| compound | symmetry | system | functional | volume [Å3/atom] | experiment |
|---|---|---|---|---|---|
| K5SnAs3 | P21/c | (001) biaxial strain, ε = +1% | PBEsol | 32 | unstrained K5SnAs3 (P21/c): volume 32.29 Å³/atom (293 K, diffraction) |
| Ca2F3Cl | R3m | at 2 GPa | PBE | 17 | - |
| EuSi6 | Cmcm | - | LDA | 18 | - |
| lonsdaleite Ge | - | - | LAK | 24 | Ge (Fd-3m): volume 22.63 Å³/atom (diffraction) |
| 1T-HfS2 | - | - | PBE+D3(BJ) | 22 | - |
| B2 MgY | - | - | AM05 | 27 | volume 27.37 Å³/atom (diffraction) |
| Pb2TiTaO6 | I4/m | - | PBEsol | 13 | - |
| LaScO3 | P3m1 | - | PBE | 14 | LaScO3 (Pnma): volume 13.31 Å³/atom (diffraction) |